Calculated properties

At the rev-vdW-DF2 level, BrIn<sub>2</sub>Sb (#187) shows a volume of 34.1 Å^3/atom.
According to GGA-PBE, Ba3ZrTi2O9 (Cmmm) (+3% uniaxial strain along [100]) has a volume of 13.9 Å^3/atom.
Experiment gives FLi (Fm-3m) a volume of 8.17 Å³/atom (diffraction). According to SevenNet-l3i5 (machine-learned potential), griceite (FLi) has a volume of 8.5 Å^3/atom.
At the r²SCAN level, CTaV (#156) shows a volume of 12.4 Å^3/atom.